First-principles data

Crystal	Space group	Case	Theory	Result	experiment
ScBiFe2O6	No. 146	-	r2SCAN meta-GGA	net moment 0.7 μB per atom	-
Fe3Pt6Ni2Ag	C2/m	+1.2% biaxial strain in the (010) plane	DFT (PBE)	lattice constant a 9.440 Å; lattice constant b 5.486 Å; lattice constant c 6.738 Å; density 14.89 g/cm³; mean distance to the nearest neighbour 2.670 Å; shortest distance from Ni to its first shell of neighbours 2.679 Å	-
Al6P5N	P31m	+2.4% biaxial strain in the (0001) plane, other dimensions held	DFT (PBEsol)	static permittivity 12	-
ScInGa2O6	No. 146	-0.75% (0001) biaxial strain	GLLB-SC	calculated band gap 5.1 eV	-
Al5P2As2Sb	I-4m2	on the lattice of Ga5P2As2Sb	PBEsol0	calculated smallest direct gap 2.281 eV	-
BaSe2	No. 139	-	r2SCAN meta-GGA	volume 34 Å³ per atom	BaSe2 (C2/c): volume 33.10 Å³/atom (diffraction)
BaCuF4	No. 36	uniaxial ε_[100] = +2%, ε_⊥ = 0	DFT (PBE)	calculated band gap 0.0 eV	-
MoReS2Se2	No. 187	-	rev-vdW-DF2	energy of formation -0.6 eV per atom	-